LDA predicts that SnHgSeTe (R3m, #160) (remark: without LO-TO splitting) has a highest optical phonon frequency at Γ of 130 cm^-1. GGA-PBEsol predicts that CdInAlO$_4$ (R3m, #160) (-1% uniaxial strain along [0001]) (remark: without LO-TO splitting) has a highest optical phonon frequency at Γ of 684 cm^-1. GGA-PBEsol gives elemental potassium (K) (Fm$\bar{3}$m, #225) an average volume per atom of 61 Å³/atom. Experiment gives K (Im-3m) a volume of 72.23 Å³/atom (78 K, diffraction). PET-MAD-S 1.6 (machine-learned potential) predicts that NiCu$_2$ (I4/mmm, #139) (+1.6% biaxial strain in the (001) plane) has an average volume per atom of 11 Å³/atom. HSE06@PBE gives Li2TaNbO6 (R-3) (+3.38% shear strain between [11-20] and [1-100]) a theoretical minimum direct band gap of 4.782 eV. MACE-MPA-0 (machine-learned potential) gives WMo$_2$N$_3$ (P$\bar{6}$m2, #187) a bulk modulus B of 438 GPa. MACE-MPA-0 (machine-learned potential) gives ZrMoN$_2$ (P$\bar{3}$m1, #164) (at 5 GPa) an average volume per atom of 11 Å³/atom. GGA-PBE gives LaTaP$_2$Cl$_2$ (R$\bar{3}$m, #166) (at 2 GPa) a ΔV/V of -3.127 %. PBEsol+D3 predicts that InGaPSb (Pm) (-2.25% uniaxial strain along [100]) has a theoretical VBM–CBM gap of 0.0 eV. GGA-PBEsol predicts that Ni$_3$Cu$_4$ (I4/mmm, #139) (at 8 GPa) has a cell parameter a of 2.456 angstrom, a lattice constant c of 24.31 angstrom, a theoretical density of 9.746 g cm⁻³, an average nearest-neighbor distance of 2.435 angstrom, a d$_{min}$(Cu–first shell) of 2.447 angstrom and a longest Cu–neighbour distance in the first coordination sphere of 2.489 angstrom. LDA gives CdCl2-type nickelous chloride (+2% biaxial strain in the (0001) plane, other dimensions held) a maximum local spin moment of 1.362 Bohr magnetons, an energy difference ΔE with respect to the unstrained lattice of 6.612 meV per atom and a direction-averaged in-plane stress σ$_{ip}$ (positive for tension) of 2.817 GPa. Experiment gives unstrained NiCl2 (R-3m) an ordered moment of 2.11 μB (for Ni). GGA-PBEsol gives ordered Ga$_{0.5}$Al$_{0.5}$As (Pmn2$_1$, #31) a theoretical VBM–CBM gap of 1.0 eV. MACE-MPA-0 (machine-learned potential) gives Sc$_2$Ga$_2$AlN$_5$ (R$\bar{3}$m, #166) a lowest q = 0 optical phonon frequency ν$_{opt}$ (minus sign if imaginary) of 76.02 cm^-1. LDA predicts that HfCrTaN$_3$ (P3m1, #156) has a theoretical density of 12.75 g cm⁻³, an average nearest-neighbor distance of 2.121 angstrom, a cell parameter a of 3.079 angstrom, a lattice constant c of 7.192 angstrom and a ⟨d⟩ from the Cr site to its 6 NNs of 2.067 angstrom. GGA-PBE gives WN (I4/mmm) (+2.4% biaxial strain in the (001) plane) (remark: doubtful) an energy difference ΔE with respect to the unstrained lattice of 28.95 meV per atom. GGA-PBE gives NaLi$_2$CuTiSe$_4$ (P$\bar{4}$2m, #111) (-1% biaxial strain in the (001) plane) (remark: doubtful) a m$_h$* (harmonic average over directions) of 1.532 mₑ. rigid-ion Morse (force field) gives rhombohedral barium metatitanate (R3m, #160) (-0.8% uniaxial strain along [0001]) (remark: doubtful) an energy difference ΔE with respect to the unstrained lattice of 0.817 meV per atom and an axial stress under uniaxial loading (tensile positive) of -2.526 GPa. r²SCAN gives calcite-type nitrate of soda (+0.5% uniaxial strain along [11-20]) a CBM effective mass of 2.52 mₑ. SevenNet-0 (machine-learned potential) gives B4 magnesium selenide an average volume per atom of 27 Å³/atom. r²SCAN predicts that SrSnPb$_2$ (P4/mmm, #123) (at 0.5 GPa) (remark: doubtful) has an electronic DOS in a window of about ±0.2 eV centered on the Fermi energy of 0.375 states/eV per atom and an average band velocity magnitude at E$_F$ of 5.003 10⁵ m/s. PET-OMAD-S (machine-learned potential) gives TaNbW2S8 (Pm) a bulk modulus B of 33 GPa. MACE-MPA-0 (machine-learned potential) gives CoAuAl3 (P3m1) (-2% uniaxial strain along [0001]) an average volume per atom of 15 Å³/atom. r²SCAN+rVV10 predicts that ordered TiSe$_{1.5}$Te$_{0.5}$ (P3m1, #156) (remark: doubtful: it includes the strain energy of another functional's geometry) has a formation energy per atom of -1.0 eV/atom. GGA-PBEsol gives CdZn$_6$O$_7$ (Imm2, #44) (+2.4% biaxial strain in the (010) plane) an average volume per atom of 13 Å³/atom. HSE06@PBE predicts that ordered Ge$_{0.5}$Si$_{0.5}$O$_2$ (P2$_1$, #4) (-1.5% biaxial strain in the (001) plane) has a theoretical minimum direct band gap of 5.940 eV. SevenNet-0+D3(BJ) (machine-learned potential) predicts that B1 potassium iodide has an average volume per atom of 43 Å³/atom. When it is measured, the volume is 44.09 Å³/atom (diffraction). MS2 predicts that Pb2Mn2PAs (Pmm2) has a net spin moment of 0.0 Bohr magnetons per atom. r²SCAN gives a 2D slab of ZrPtS$_2$Se$_2$ (remark: doubtful) a CBM depth below vacuum of 4.9 eV. r²SCAN predicts that cobalt rhodium oxide (CoRh$_2$O$_4$) (Fd$\bar{3}$m, #227) (-2% biaxial strain in the (001) plane) has an average volume per atom of 11 Å³/atom. MACE-MPA-0 (machine-learned potential) gives MgCd$_2$HgTe$_4$ (Cm, #8) (+1.2% uniaxial strain along [001]) an energy difference ΔE with respect to the unstrained lattice of 0.586 meV per atom and an axial stress under uniaxial loading (tensile positive) of 0.436 GPa. PET-MAD-S 1.6 (machine-learned potential) gives MgSnAs$_2$ (R3m, #160) (+1.5% uniaxial strain along [11-20]) an energy difference ΔE with respect to the unstrained lattice of 1.121 meV per atom and an axial stress under uniaxial loading (tensile positive) of 0.844 GPa. GGA-PBE gives Na$_3$Ag$_2$Cl$_5$ (C2/m, #12) (remark: doubtful) a m$_h$* (harmonic average over directions) of 2.453 mₑ.